DFT results

crystal, symmetry, case, theory, remark, result, expt.
Ta₂AsP, Pc, -, PBEsol, -, polycrystalline transverse sound velocity 3.127 km/s; Debye temperature from elastic wave velocities 408.5 K, -
Zn₂STe, P-4m2, -, HSE06@PBE, -, theoretical min. direct gap 1.823 eV, -
TiMoN, I41md, -, PBEsol, -, lowest Γ-point phonon frequency excluding acoustic modes (imaginary reported as negative) 111.2 cm-1; phonon-limited basal-plane resistivity at 300 K 78.41 μΩ-cm; phonon-limited resistivity along the c axis at 300 K 167.1 μΩ-cm; EPC constant λ 0.949; electron mean free path at 300 K 1.593 nm, -
KAuTe, P6₃/mmc, -, PET-OMAD-S (machine-learned potential), without LO-TO splitting, highest optical phonon frequency at Γ 133 cm-1, -
face-centered cubic Li, -, -, r2SCAN, -, V/N 20.9 A^3/atom, volume = 21.35 Å³/atom (diffraction)
MgHgSe₂, R3m, -, PET-OMAD-S (machine-learned potential), -, lowest Γ-point phonon frequency excluding acoustic modes (imaginary reported as negative) 27.99 cm-1, -
hexagonal diamond Si, P6₃/mmc, [11-20] axis strained uniaxially by +1.6%, PBEsol, -, strain energy E_s 2.553 meV atom⁻¹; uniaxial stress (tension positive) 2.582 GPa, -
Sc2InN3, I4/mmm, -, PBEsol, without LO-TO splitting, highest optical phonon frequency at Γ 571 cm-1, -
InGa₃Sb₄, P-4m2, -, PET-OMAD-S (machine-learned potential), -, ΔE_f -0.10 eV atom⁻¹, -
antifluorite Na₂O, -, at 15 GPa, PBE+D3, -, V/N 11.4 A^3/atom, Na2O (Fm-3m) at ambient pressure: volume = 14.25 Å³/atom (diffraction)
Ru₂GeTi, P4/mmm, -, PBEsol, -, lowest Γ-point phonon frequency excluding acoustic modes (imaginary reported as negative) 126.2 cm-1; phonon-limited basal-plane resistivity at 300 K 20.12 μΩ-cm; phonon-limited resistivity along the c axis at 300 K 70.98 μΩ-cm; EPC constant λ 0.291; electron mean free path at 300 K 11.43 nm, -
face-centered cubic Au, -, -, PBEsol, -, V/N 17.0 A^3/atom, "volume = 16.88 Å³/atom (293 K, diffraction)"
ZnCd₃Se₄, Cm, -, PET-OMAD-S (machine-learned potential), -, V/N 26.6 A^3/atom, -
Ru₂Al₃, I4/mmm, -, PBE, -, V/N 13.8 A^3/atom, -
antifluorite Rb₂Se, Fm-3m, (001) plane strained biaxially by +2.4%, PBEsol, -, V/N 43.1 A^3/atom, unstrained Rb2Se (Fm-3m): volume = 42.97 Å³/atom (diffraction)
Ag, Fm-3m, -0.75% biaxial strain in the (001) plane, WC, -, ρ_0λ along c 8.320 10⁻¹⁶ Ω m², -
B₃N₂P, I-4m2, -, LDA, doubtful: it includes the strain energy of another functional's geometry, ΔE_f -0.80 eV atom⁻¹, -
HfWC, P3m1, -, PBE, -, density of electronic states g(E) within roughly 0.2 eV on either side of the Fermi level 0.329 states/eV per atom; mean carrier speed at the Fermi energy 2.262 10⁵ m/s, -
half-Heusler ScPdSb, -, -, GW (G₀W₀@PBEsol), -, theoretical electronic band gap 0.45 eV, band gap = 0.23 eV
Li2O, Fm-3m, at 10 GPa, PBEsol, -, theoretical electronic band gap 5.03 eV, Li2O (Fm-3m) at ambient pressure: band gap = 8.0 eV
rock-salt TiC, Fm-3m, -, r2SCAN, -, V/N 10.2 A^3/atom, volume = 10.13 Å³/atom (diffraction)
TaWMoP₃, P3m1, -, PBE, -, density of electronic states g(E) within roughly 0.2 eV on either side of the Fermi level 0.452 states/eV per atom, -
hcp Zn, P6₃/mmc, (11-20) plane strained biaxially by +3%, PBEsol, -, "density of electronic states g(E) within roughly 0.2 eV on either side of the Fermi level 0.215 states/eV per atom; mean carrier speed at the Fermi energy 13.58 10⁵ m/s; direction-averaged Drude plasma frequency 9.042 eV; orientation-averaged ρλ product 9.205 10⁻¹⁶ Ω m²; average in-plane normal stress (+ tensile, − compressive) 5.064 GPa", unstrained Zn (P63/mmc): plasma energy = 10 eV
K₂S, Fm-3m, at 4 GPa, PBEsol, -, theoretical min. direct gap 3.139 eV, -